Computed values

compound, space group, system, functional, remark, result, expt.
Pt7Ag, Fm-3m, -, GGA-PBE, -, density of states within about 0.2 eV of the Fermi level 1.312 states/eV per atom, -
PtZrS₄, P2/m, uniaxially strained by -3% along [010], LDA, -, theoretical band gap 0.5 eV, -
ordered Sr₀.₅Ca₀.₅F₂, Fd3̄m, -, WC, doubtful: it includes the strain energy of another functional's geometry, energy relative to the R-3m order 0.256 meV/atom, -
GeSi2N4, Pm, "-3% biaxial strain in the (100) plane, other dimensions held", GGA-PBEsol, -, "hole mass (harmonic mean over directions) 1.288 m_e; energy relative to the unstrained cell 34.85 meV/atom; mean in-plane stress, positive in tension -17.75 GPa", -
SiGe, P3m1, +0.8% biaxial strain in the (0001) plane, GGA-PBE, without LO-TO splitting, highest zone-center phonon frequency 460 cm⁻¹, "Si0.5Ge0.5 (diamond-type random alloy, Fd-3m): highest zone-centre phonon = 490 cm⁻¹ (film, 300 K, Raman scattering)"
TiBi₂MgO₆, R3̄, "(0001) biaxial strain, ε = +1.5%", GGA-PBEsol, -, lattice constant a 5.718 Å; lattice constant c 13.23 Å; density 7.796 g/cm³; mean distance to the nearest neighbour 2.070 Å; shortest distance from Bi to its first shell of neighbours 2.398 Å; longest distance from Bi to its first shell of neighbours 2.407 Å, -
Zn10SSe8Te, Cm, -1% biaxial strain in the (001) plane, Stillinger-Weber (force field), -, volume 23 Å³ per atom, -
SnK₂Br₆, P2₁/c, "(001) biaxial strain, ε = -1.5%", r2SCAN+rVV10, doubtful, hole mass (harmonic mean over directions) 3.374 m_e, -
MoTiBa₂S₆, P3̄m1, -, GGA-PBEsol, -, formation energy -1.5 eV per atom, -
ordered In₀.₅Sc₀.₅N, P3m1, pressure: 12 GPa, GGA-PBEsol, without LO-TO splitting, highest zone-center phonon frequency 597 cm⁻¹, -
Al₄Cu, Ccce, -, PET-OMAD-S (machine-learned potential), -, formation energy 0.0 eV per atom, -
Cs2SnBr6, Fm-3m, on the lattice of Cs2SnI6, GGA-PBE, -, mean distance to the nearest neighbour 3.025 Å; mean distance from the Br site to its first shell of neighbours 2.668 Å, -
Nb₂O₅, P2/m, -, r2SCAN+rVV10, -, formation energy -2.9 eV per atom, "formation enthalpy = -2.812 eV/atom (high-temperature form, 298 K)"
GaSbSe₂Te, -, "two-dimensional structure, under an in-plane biaxial strain of +3%", HSE06@PBE, -, theoretical smallest direct gap 1.133 eV, -
L10 PtNi, P4/mmm, -, revPBE, -, net magnetic moment 0.5 μB per atom, "PtNi (disordered, Fm-3m): saturation moment per atom = 0.25 μB (disordered, vibrating sample magnetometer)"
PbI₂, -, two-dimensional structure, PBE0@PBE, -, ionization potential 7.1 eV, -
BiCuRb₂Cl₆, P4/mmm, -, PET-MAD-S 1.6 (machine-learned potential), without LO-TO splitting, highest zone-center phonon frequency 237 cm⁻¹, -
Li2NbBiO6, R3, -, optB88-vdW, -, volume 12 Å³ per atom, -
FeNi₃, Pmmn, -, SevenNet-l3i5 (machine-learned potential), -, formation energy -0.1 eV per atom, -
ordered Ge₀.₇₅Si₀.₂₅O₂, Pmm2, -, GGA-PBE, -, volume 9 Å³ per atom, -
ordered BeSe₀.₇₅S₁.₂₅, P1, -, LDA, -, formation energy -0.5 eV per atom, -
Ti₂LaNaO₆, Amm2, "(010) biaxial strain, ε = +1.2%", GGA-PBEsol, doubtful, hole mass (harmonic mean over directions) 1.226 m_e, -
ordered Ga₀.₅Al₁.₅O₃, R3̄, -, r²SCAN, -, theoretical band gap 5.7 eV, "Ga0.5Al1.5O3 (alloy, R-3c): band gap = 7.88 eV (film, XPS energy-loss onset)"
TiHf2NbO8, P2, -1.5% uniaxial strain along [010], r²SCAN, -, largest spin moment on one atom 0.525 μB, -